formula & symmetry & system & theory & remark & calculated bandgap energy [eV] & experiment \\
\hline
LaBiAl₂O₆ & P-3m1, no. 164 & - & DFT (PBE) & - & 2.25 & - \\
InAl3N4 & Pm & - & HSE06@PBE & - & 3.33 & - \\
InAlO₃ & R3, no. 146 & - & HSE06@PBE & - & 4.23 & - \\
lithium iodide & Fm-3m, no. 225 & at 2 GPa & hybrid DFT (HSE06) & - & 5.25 & LiI (Fm-3m) at ambient pressure: band gap = 5.9 eV \\
Zn₄TeO₇ & F-43m, no. 216 & - & DFT-LDA & doubtful: the gap is so narrow that the bands may be crossed or inverted & 0.03 & - \\
ordered W₀.₂₅Mo₀.₇₅S₂ & Imm2, no. 44 & - & rev-vdW-DF2 & - & 0.87 & - \\
TaNbO₅ & I4mm, no. 107 & - & HSE06@PBE & - & 3.17 & - \\
ordered In₀.₅GaAl₀.₅O₃ & Cm, no. 8 & uniaxial strain ∥ [010]: +3%, transverse dimensions constant & HSE06@PBE & - & 3.83 & - \\
InSc₃Al₂N₆ & P3m1, no. 156 & - & DFT-LDA & - & 1.68 & - \\
CdHgZnS3 & P3m1 & -3.6% biaxial strain in the (0001) plane, other dimensions held & DFT (PBEsol) & - & 0.50 & - \\
ordered Mg₀.₅Zn₀.₅O & Pmn2₁, no. 31 & ε_[010] = -3%, uniaxial & DFT (PBE) & - & 1.84 & Mg0.5Zn0.5O (alloy, P63mc): band gap = 4.5 eV (film) \\
delafossite LaCuO₂ & - & - & B3LYP & - & 4.45 & - \\
α-elemental boron & R-3m, no. 166 & -2.4% (10-10) biaxial strain, out-of-plane dimension fixed & hybrid DFT (HSE06) & - & 1.83 & unstrained B (phase not stated): band gap = 1.55 eV (298 K) \\
PbGe₄Se₃Te₂ & R3m, no. 160 & +2.4% (0001) biaxial strain, out-of-plane dimension fixed & DFT (r2SCAN) & - & 0.82 & - \\
ordered WS₁.₅Se₀.₅ & P-6m2, no. 187 & - & HSE06@PBE & - & 1.32 & - \\
HfRuCoNi & F-43m, no. 216 & at the lattice parameters of TiRuCoNi & DFT (r2SCAN) & - & 0.00 & - \\
Heusler Ru₂FeSn & - & - & WC & - & 0.00 & - \\
ordered Mg₀.₇₅Zn₀.₂₅Te & P-43m, no. 215 & +2% (111) biaxial strain, out-of-plane dimension fixed & DFT (PBE) & - & 1.59 & - \\
ordered GaTe₀.₅Se₀.₂₅S₀.₂₅ & - & isolated sheet & HSE06@PBE & - & 2.24 & - \\
ordered In₁.₅Ga₀.₅O₃ & R3, no. 146 & ε_[0001] = +1.2%, uniaxial & RPBE & - & 1.25 & - \\
Hg₂F & P-3m1, no. 164 & at the lattice parameters of Ag₂F & DFT (PBE) & - & 0.00 & - \\
ordered In₀.₅Al₀.₅S₀.₇₅Se₀.₂₅ & Pm, no. 6 & +0.75% equibiaxial strain in (010) & GW (G₀W₀@PBE) & - & 2.09 & - \\
ordered AlAs₀.₅Sb₀.₅ & R3m, no. 160 & uniaxial strain ∥ [0001]: -4.5%, transverse dimensions constant & r2SCAN+rVV10 & - & 0.95 & - \\
TiNbTa2Si8 & C222 & -3.6% biaxial strain in the (010) plane, other dimensions held & DFT (r2SCAN) & - & 0.00 & - \\